Calculated properties

compound	symmetry	system	method	remark	result	observed
3R-moly disulfide	No. 160	isolated sheet, 3 layers	hybrid DFT (HSE06)	doubtful	valence band maximum below the vacuum level 5.8 eV	MoS2 (2H monolayer, P63/mmc): ionisation energy 6.02 eV (monolayer, UPS)
(100) titanium(II) selenide surface	No. 62	9.6 Å film	DFT (LDA)	doubtful: it includes the strain energy of another functional's geometry	γ_surf 1.6 J/m^2	-
NiCuSb2	No. 164	-	DFT (LDA)	doubtful: it includes the strain energy of another functional's geometry	formation energy from the elements -0.2 eV per atom	-
(110) Li7Sn2 surface	No. 65	11.9 Å film	DFT (r2SCAN)	doubtful	DOS within ~0.2 eV of EF 0.323 states/eV per atom	-
SiO2	Cc	(010) surface, 8.8 Å film	PBE0@PBE	-	conduction band minimum below the vacuum level 4.0 eV	SiO2 (phase not stated): electron affinity 0.9 eV
TiNbN2	I41/amd	(001) surface, 10.7 Å film	optB88-vdW	-	DOS within ~0.2 eV of EF 0.461 states/eV per atom	-
(100) InBiGaAlSb4 surface	No. 82	9.6 Å film	DFT (PBEsol)	doubtful: the cell's symmetry or starting geometry may have kept it from a lower structure	conduction band minimum below the vacuum level 4.5 eV	-
potassium chloroaurate	No. 140	-	PET-OMAD-S+D3(BJ) (machine-learned potential)	-	minimum optical phonon frequency ω_min at the Γ point (imaginary modes negative) 18.84 cm⁻¹	-
RuPdSi4	R-3m	As substituting for Si (10-fold site), 1 in 16	DFT (PBE)	-	unit-cell edge length a 4.066 Å; unit-cell edge length c 19.95 Å; avg. dopant–NN distance (10 neighbors) 2.743 Å; relative change in volume per atom 1.122 %	-
InAl2B3N6	No. 8	-	DFT (PBE)	doubtful	direction-averaged hole mass mh (harmonic mean) 1.415 m0	-
Ge3C2	No. 8	-	PET-OMAD-S (machine-learned potential)	-	volume per atom 14 Å^3/atom	-
Sn2SSe3	Pm	-	PBE+D3(BJ)	-	mean interlayer d-spacing 5.961 Å	-
(010) Ba2Bi3 surface	No. 71	7.8 Å film	DFT (PBEsol)	-	⟨dNN⟩ 3.288 Å; slab thickness between the outermost nuclei 6.890 Å; shortest interatomic contact 3.004 Å	-
theta-aluminum(III) oxide	No. 12	nitrogen replacing oxygen (site 2 of 3), 5.56% N	DFT (LDA)	-	total magnetic moment per cell 1 μ_B; largest atomic spin magnetic moment 0.278 μ_B	-
(100) CoNi2Si6 surface	No. 71	5.7 Å film	vdW-DF-C09	doubtful: it includes the strain energy of another functional's geometry	γ_surf 2.0 J/m^2	-
TiTaCN	No. 160	neutral carbon self-interstitial, 28-atom cell	DFT (PBEsol)	-	DOS within ~0.4 eV of EF 0.341 states/eV per atom	-
TaVO4	No. 65	-	CHGNet 0.3.0 (machine-learned potential)	-	volume per atom 12 Å^3/atom	-
(11-20) MgZnTe2 surface	No. 156	11.0 Å film	PET-OMat-S (machine-learned potential)	-	γ_surf 0.2 J/m^2	-
zinc blende cadmium monoxide	-	-	DFT (r2SCAN)	doubtful: the gap is so narrow that the bands may be crossed or inverted	calculated Eg (direct) 0.039 eV	CdO (rocksalt, Fm-3m): smallest direct gap 2.3 eV (optical band gap)
PdNiGeSi	No. 6	-	DFT (PBEsol)	-	DOS within ~0.4 eV of EF 0.291 states/eV per atom	-
(110) boron nitride surface	No. 216	19.1 Å film	PET-OMAD-S (machine-learned potential)	-	γ_surf 3.0 J/m^2	-
YScN2	No. 123	-	DFT (PBE)	-	isotropic shear modulus μ (Hill approximation) 131.9 GPa; polycrystalline Young's modulus (Hill) 315.7 GPa; excess enthalpy over a mechanical mixture of Fm-3m ScN and Fm-3m YN 83.63 meV/atom; VRH Poisson's ratio 0.197; longitudinal wave velocity of the polycrystalline aggregate 8.297 km/s; vt (polycrystal) 5.098 km/s	-
AgP2SbSe6	C2	-	r²SCAN+D3(BJ)	doubtful	direction-averaged hole mass mh (harmonic mean) 1.231 m0	-
CaGa2As2	R-3m	(11-20) surface, 4.0 Å film	DFT (PBE)	-	γ_surf 0.5 J/m^2	-
CdZn2Se3	P3m1	(11-20) surface, 4.2 Å film	HSE06@PBE	-	calculated VBM–CBM gap 3.1 eV	-
InAlN2	No. 156	neutral nitrogen vacancy (next to 4 In), 32-atom cell	DFT (PBE)	doubtful: the moment doesn't fit the electron count, so bands are partly filled on this k-mesh	calculated max. energy gap near EF 0.945 eV; calculated E_LUMO − E_HOMO 0.000 eV	Al0.5In0.5N (alloy, wurtzite, P63mc): optical gap 2.56 eV (film, sputtered on sapphire, degenerate n-type 10^20-10^21 cm-3, Burstein-Moss shifted)
barium monosulfide	-	(110)-oriented slab, about 11 Å thick	HSE06@PBE	-	calculated Eg (direct) 2.595 eV	-
strontium dihydride	No. 225	-	WC	-	formation energy from the elements -0.6 eV per atom	SrH2 (orthorhombic, Pnma): formation enthalpy -42.2 kcal/mol
InGa2AlSbAs3	No. 8	-	SevenNet-l3i5 (machine-learned potential)	-	volume per atom 27 Å^3/atom	-
Cu3BrI2	Imm2	(100) surface, 6.3 Å film	DFT (PBE)	-	γ_surf 0.0 J/m^2	-
In3AlGa2S6	-	sheet	SevenNet-l3i5 (machine-learned potential)	-	formation energy from the elements -0.6 eV per atom	-
Nb2AsP	No. 44	-	DFT (PBE)	-	average Fermi velocity 3.164 10⁵ m/s	-